crystal, space group, case, measured, functional, remark, computed band gap [eV]
Y3AsBi2, P-3m1, -, -, PBEsol, -, 0.00
Sc2Pd2PBiO2, P4mm, -, -, mBEEF, -, 0.00
magnesium germanium nitride (MgGeN2), R-3m, ε_biax = +3% in the (10-10) plane, "MgGeN2 (Pna21): band gap = 4.28 eV (film, optical transmittance)", r²SCAN0, -, 4.32
Tl2BaSn2Te4, C2/m, -, -, DD-RSH-CAM, -, 0.66
MgCdZn2O4, Cmmm, shear strain of +1.5% between the [010] and [001] directions, -, HSE06, -, 2.52
Fe3Ge, Pm-3m, -0.8% biaxial strain in the (001) plane, -, r2SCAN, -, 0.00
InBNAs, R3m, -, -, r²SCAN+D3(BJ), -, 0.00
cubic antiperovskite Mg3NSb, -, pressure: 10 GPa, "Mg3NSb (Pm-3m): smallest direct gap = 1.3 eV (film, 295 K, optical absorption onset)", PBEsol, -, 0.88
cesium lead tribromide (CsPbBr3), R-3c, -, -, HSE06, -, 2.66
LiSrBi, P4/nmm, -, -, DD-r²SCANH, -, 1.34
calcium thioaluminate (CaAl2S4), R-3m, -, "CaAl2S4 (Fddd): optical gap = 4.83 eV (at 13 K, by optical absorption, on a single crystal)", HSE06+D3, -, 2.79
molybdenum(IV) selenide (MoSe2), P63mc, -, "MoSe2 (2H, P63/mmc): band gap = 1.1 eV (indirect, bulk)", HSE06, -, 0.00
Sc2GaAl2N5, R3m, with the lattice vectors of Sc2InAl2N5, -, GW (G₀W₀@r²SCAN), -, 1.96
AgCuCdSnSeS3, P1, -, -, MVS, -, 0.82
TiNbSiGe, Pmm2, -, -, AM05, doubtful, 0.00
Cd3Hg2S4Te, Imm2, -, -, r²SCAN+D4, -, 0.30